Computed values

compound & symmetry & method & formation energy per atom [eV per atom] & lab value \\
\hline
BaMgPt$_{2}$Zn & I$\bar{4}$m2, No. 119 & r²SCAN & -0.8 & - \\
IrPt2Au & R-3m & r²SCAN & 0.1 & - \\
HfTiCo2Bi2 & Pm & r²SCAN & -0.3 & - \\
Li2PbSiSe4 & Cm & r²SCAN & -0.9 & - \\
La$_{3}$ZnGa$_{3}$ & C2/m, No. 12 & r²SCAN & -0.6 & - \\
K$_{2}$AgAuS$_{2}$ & C2/m, No. 12 & r2SCAN+rVV10 & -0.8 & - \\
FePd$_{3}$ & R$\bar{3}$m, No. 166 & r²SCAN & -0.1 & FePd3 (Pm-3m): formation enthalpy -63.99 kJ/mol (high-temperature direct synthesis calorimetry) \\
copper ditelluride (CuTe$_{2}$) & P$\bar{3}$m1, No. 164 & r2SCAN+rVV10 & 0.0 & - \\